DFT results

[r²SCAN] LaCoO3 (lanthanum cobalt oxide) in R-3c: volume = 11 Å³ per atom [measured: LaCoO3 (Pm-3m): volume = 11.15 Å³/atom (diffraction)]
[HSE] L12 Pt3Ti, -1% [001] uniaxial strain: volume = 15 Å³ per atom [measured: unstrained Pt3Ti (Pm-3m): volume = 14.80 Å³/atom (diffraction)]
[MS-PBEl] Co3As in Pm-3n: volume = 12 Å³ per atom
[SevenNet-l3i5 (machine-learned potential)] K2GeI6 in I4/m: volume = 42 Å³ per atom
[GGA-PBEsol] Mg-Y-Zn-Cd compound MgY2Zn2Cd2 in P1: volume = 21 Å³ per atom
[GGA-PBEsol] VFeCoGa in P4222: volume = 11 Å³ per atom
[r²SCAN] Ba2YNbO6 (barium yttrium niobium oxide) in Fm-3m, +0.8% biaxial strain parallel to (001): volume = 15 Å³ per atom [measured: unstrained Ba2YNbO6 (Fm-3m): volume = 14.99 Å³/atom (diffraction)]
[rev-vdW-DF2] CrW2Se4Te2 in P3m1, +1.5% biaxial strain parallel to (0001): volume = 23 Å³ per atom
[BEEF-vdW] Cu2CdZrTe4 in Aem2: volume = 32 Å³ per atom
[r2SCAN+D3(BJ)] LuZrSi2 (lutetium zirconium silicide) in Amm2: volume = 18 Å³ per atom
[r²SCAN] Sb in Im-3m: volume = 27 Å³ per atom [measured: Sb (R-3m): volume = 29.99 Å³/atom (78 K, diffraction)]
[EAM (force field)] Ni-Cu compound Ni2Cu7 in P-31m: volume = 12 Å³ per atom
[PET-OMAD-S (machine-learned potential)] Si5C in P2/m, -2.25% biaxial strain parallel to (001): volume = 16 Å³ per atom
[SCAN+rVV10] CdSrSc4O8 in P-31m: volume = 16 Å³ per atom
[MACE-MPA-0 (machine-learned potential)] Zr7HfC4N in R3m: volume = 16 Å³ per atom
[MACE-MPA-0 (machine-learned potential)] ZnSn2S2Se in Cmc2_1: volume = 29 Å³ per atom